Formula & Symmetry & Functional & Volume per atom [Å^3/atom] & experiment \\
\hline
TiS2 & P-3m1 & r2SCAN & 20 & volume 19.14 Å³/atom (diffraction) \\